Simulation summary

[PBEsol] Ru2CoPtNi2Al6 in I4mm: electronic density of states near the Fermi level (within about 0.4 eV) = 0.389 states/eV per atom, spin polarisation of the electronic states near the Fermi level = -0.39 %, GH = 98.93 GPa, polycrystalline Young's modulus (Hill) = 253.4 GPa, Γ-point frequency of the computational cell's topmost phonon branch = 375.5 1/cm, largest atomic spin magnetic moment = 0.440 μ_B
[HSE06] Hf3Pt3Ge2C in I-4m2, on the lattice of Ti3Pt3Ge2C: calculated minimum vertical band gap = 0.867 eV
[HSEsol+SOC] PtPdSi in P4/nmm: volume per atom = 14 Å³/atom
[r2SCAN+rVV10] Cs2CrF5 in P4/mmm: volume per atom = 21 Å³/atom
[r2SCAN] CoAu2In2 in P3m1: total magnetic moment per atom = 0.3 μ_B/atom
[PET-OMat-S (machine-learned potential)] B5N4Sb in Imm2: ΔHf = -0.3 eV per atom
[r2SCAN+D4] Ba2Ga4Te3Se5 in Pm: ΔHf = -1.1 eV per atom
[GW (G0W0 from HSE06)] Cu2NiSiO4 in P2/m, +1.6% uniaxial strain along [001], other dimensions held: calculated E_gap = 3.2 eV
[MS1] NbTiN2 in Pmc21: electronic density of states near the Fermi level (within about 0.2 eV) = 0.586 states/eV per atom
[evGW0@r2SCAN] AlB4N5 in I-4m2, -1% uniaxial strain along [110]: calculated minimum vertical band gap = 5.352 eV
[PBEsol] AlGa2PO7 in Cm: volume per atom = 11 Å³/atom
[BEEF-vdW] vanadyl arsenate (VAsO5) in P4/nmm: volume per atom = 14 Å³/atom [experiment: VAsO5 (P21/c): volume = 11.92 Å³/atom (298 K, diffraction)]